Simulation summary

Fe2ZrO5 [Cmcm] | r²SCAN | maximum spin magnetic moment on a single atom 4.120 Bohr magnetons
Ba2NiOF5 [C2/c] | PBE+U | maximum spin magnetic moment on a single atom 1.430 Bohr magnetons
RuFeAl2 [P4/mmm], at 4 GPa | GGA-PBE (remark: doubtful) | maximum spin magnetic moment on a single atom 0.813 Bohr magnetons
La4FeZnO8 [P1] | r²SCAN | maximum spin magnetic moment on a single atom 3.570 Bohr magnetons
K2NiFeF7 [Imma] | r²SCAN | maximum spin magnetic moment on a single atom 4.270 Bohr magnetons
Cu2CoSnS4 [Fmm2] | r²SCAN | maximum spin magnetic moment on a single atom 2.190 Bohr magnetons
alpha-FeSO4 [Cmcm], spins alternating (110) planes | revPBE | maximum spin magnetic moment on a single atom 3.639 Bohr magnetons; vs experiment: FeSO4 (orthorhombic, Cmcm): ordered moment = 4.1 μB (for Fe, 4.2 K)
Zn2MnFe3O8 [C2/m] | r²SCAN | maximum spin magnetic moment on a single atom 4.120 Bohr magnetons
K2V5O13 [I4mm] | PBE+U | maximum spin magnetic moment on a single atom 0.970 Bohr magnetons
Rb2KNiO3 [P2_1/c] | PBE+U | maximum spin magnetic moment on a single atom 1.990 Bohr magnetons
Mn2NiV6O18 [P-1] | r²SCAN | maximum spin magnetic moment on a single atom 4.380 Bohr magnetons
ScIn2Fe3O9 [Cmc21] | PBE+U | maximum spin magnetic moment on a single atom 4.260 Bohr magnetons
manganese selenophosphate [C2/m], lattice fixed to that of MnPS3 | HSE | maximum spin magnetic moment on a single atom 4.361 Bohr magnetons; vs experiment: unstrained MnPSe3 (R-3): ordered moment = 3.6 μB (for Mn, 1.5 K, neutron powder diffraction)
CuAlCr4S8 [F-43m], +1.5% biaxial strain in the (001) plane | LDA | maximum spin magnetic moment on a single atom 2.661 Bohr magnetons; vs experiment: unstrained CuAlCr4S8 (F-43m): ordered moment = 2.2 μB (for Cr, 2 K, powder neutron diffraction)
CsCoB3F12 [Cm] | PBE+U | maximum spin magnetic moment on a single atom 2.820 Bohr magnetons
VTaO4 [P-4m2] | GGA-PBE | maximum spin magnetic moment on a single atom 1.833 Bohr magnetons
BaEuNi4P4 [C2/m], +2.4% isotropic strain within the (100) plane | GGA-PBEsol | maximum spin magnetic moment on a single atom 6.481 Bohr magnetons | E(ε) − E(0) 5.981 meV/atom | direction-averaged in-plane stress σip (positive for tension) 2.475 GPa
H2NiO2 [P-3m1] | r²SCAN | maximum spin magnetic moment on a single atom 1.716 Bohr magnetons; vs experiment: ordered moment = 2 μB (beta, brucite type, powder, for Ni, neutron diffraction)
Mg6Ni16As7 [Fm-3m] | GGA-PBE | maximum spin magnetic moment on a single atom 0.000 Bohr magnetons
Rb2Na4Mn2O5 [P4_2/mnm] | r²SCAN | maximum spin magnetic moment on a single atom 4.170 Bohr magnetons
Mn2FeNiP2 [Pmc2_1] | GGA-PBE | maximum spin magnetic moment on a single atom 2.770 Bohr magnetons
MgMn4O8 [R-3m], magnetic moments reversed on every other (11-20) plane | GGA-PBEsol | maximum spin magnetic moment on a single atom 3.221 Bohr magnetons | energy difference ΔE with respect to the ferromagnetically initialised state -5.74 meV per Mn atom
1T-manganese(IV) oxide [P-3m1] | PBE+D3(BJ) | maximum spin magnetic moment on a single atom 2.850 Bohr magnetons | structural energy difference relative to the Pnma form 40.78 meV/atom; vs experiment: MnO2 (P42/mnm): ordered moment = 2.34 μB (for Mn)
Nb7Co6B2C6 [P6/m] | GGA-PBE | maximum spin magnetic moment on a single atom 0.340 Bohr magnetons
Ca2LaFeO6 [R-3], -1.2% isotropic strain within the (0001) plane | PBE+U | maximum spin magnetic moment on a single atom 3.122 Bohr magnetons
Fe2Mn3V4O18 [P-1] | r²SCAN | maximum spin magnetic moment on a single atom 3.960 Bohr magnetons
ScBi2FeO6 [R3] | PBE0 | maximum spin magnetic moment on a single atom 4.197 Bohr magnetons
NaLiCr2F8 [Immm], +2.4% biaxial strain in the (100) plane | HSE | maximum spin magnetic moment on a single atom 2.405 Bohr magnetons
BaSrNiO3 [C2/c] | PBE+U | maximum spin magnetic moment on a single atom 1.700 Bohr magnetons
HgMnS2 [P3m1] | AM05 (remark: not the ground state) | maximum spin magnetic moment on a single atom 4.343 Bohr magnetons
VSnS4 [P2/m] | HSE (remark: not the ground state) | maximum spin magnetic moment on a single atom 1.149 Bohr magnetons
Pb3SnRu2O9 [P4/mmm], (110) biaxial strain, ε∥ = +1.5%, ε⊥ = 0 | GGA-PBE | maximum spin magnetic moment on a single atom 1.330 Bohr magnetons